AM05 gives rhombohedral NiRuSi4 (space group R-3m, no. 166) (pressure: 12 GPa) a N(E) within ~0.2 eV of EF of 0.302 states/eV per atom.
vdW-DF-cx predicts that trigonal platinum(IV) sulfide (PtS2) (space group P-3m1, no. 164) (remark: without LO-TO splitting) has a highest phonon wavenumber at q = 0 (without LO–TO splitting) of 339 cm⁻¹. In experiments on PtS2 (P-3m1), the highest zone-centre phonon is 343 cm⁻¹ (film, Raman).
GGA-PBEsol gives trigonal Ga2InP3 (space group P3m1, no. 156) (at the lattice parameters of InGa2As3) an arithmetic mean of the Voigt and Reuss shear moduli of 38.25 GPa, an isotropic Young's modulus in the Voigt–Reuss–Hill (VRH) scheme of 88.05 GPa, a C11 of 95.76 GPa, a C12 of 17.02 GPa and a C13 of 11.29 GPa.
GGA-PBEsol gives hexagonal Hg5Ca (space group P6/mmm, no. 191) a volume per atom of 25.3 Å^3/atom.
GGA-PBEsol gives rhombohedral LiNa3Cl3I (space group R3m, no. 160) ((0001) in-plane biaxial strain of -1%) a direction-averaged hole mass mh (harmonic mean) of 0.615 mₑ, a strain energy of 0.736 meV atom⁻¹ and a mean biaxial stress (tension positive) of -0.466 GPa.
GGA-PBE gives trigonal ordered Ge0.25Si0.75 (space group P3m1, no. 156) a lattice constant a of 3.903 Å, a cell length c of 6.446 Å, a mass density of 3.063 g/cm^3, a mean nearest-neighbour (NN) spacing of 2.389 Å, a min. Ge–1NN distance of 2.407 Å and a maximum distance from Ge to its first-shell neighbors of 2.442 Å.
PBE+U predicts that monoclinic VLaSr3O6 (space group C2/c, no. 15) has a net spin moment of 0.18 Bohr magnetons per atom.
MACE-MPA-0 (machine-learned potential) predicts that monoclinic In2Al2P3Bi (space group Pm, no. 6) has a K0 of 60 GPa.
MACE-MPA-0 (machine-learned potential) predicts that tetragonal Cu5Fe3 (space group P4mm, no. 99) has an arithmetic mean of the Voigt and Reuss shear moduli of 44.43 GPa, an isotropic Young's modulus in the Voigt–Reuss–Hill (VRH) scheme of 119.8 GPa and a ν (Hill average) of 0.348.
DFT-LDA gives hexagonal SnAu2 (space group P63/mmc, no. 194) a N(E) within ~0.2 eV of EF of 0.347 states/eV per atom.
PET-OMAD-S (machine-learned potential) predicts that PtZnAl4 (space group I422) (+0.8% uniaxial strain along [001]) has a strain energy of 0.426 meV atom⁻¹ and a σ (uniaxial, tension positive) of 1.008 GPa.
PBE+U predicts that rhombohedral Mn3MgNa2O8 (space group R-3m, no. 166) has a net spin moment of 0.64 Bohr magnetons per atom.
GGA-PBEsol predicts that bcc niobium metal (pressure: 10 GPa) has a lattice constant a of 3.217 Å, a mass density of 9.265 g/cm^3, a mean nearest-neighbour (NN) spacing of 2.786 Å, a min. Nb–1NN distance of 2.786 Å, a maximum distance from Nb to its first-shell neighbors of 2.786 Å and a (V − V0)/V0 of -4.797 %. As measured, Nb (bcc, Im-3m) at ambient pressure has a = 3.301 Å (293 K, hydrogen free). As measured, Nb (cubic, Im-3m) at ambient pressure has a density of 8.57 g/cm³ (298 K).
GGA-PBEsol predicts that orthorhombic Al3PAs2 (space group Imm2, no. 44) has an ε(0) of 11.2.
optB88-vdW gives trigonal GaAuTe2 (space group P3m1, no. 156) ((0001) in-plane biaxial strain of +2%) (remark: doubtful) a mean Fermi velocity ⟨vF⟩ of 3.585 10⁵ m/s.
PET-OMat-S (machine-learned potential) gives Z phase (CrNbN) ((001) in-plane biaxial strain of +2.4%) a volume per atom of 11.7 Å^3/atom. Measurements on unstrained CrNbN (P4/nmm) find a volume of 11.36 Å³/atom (diffraction).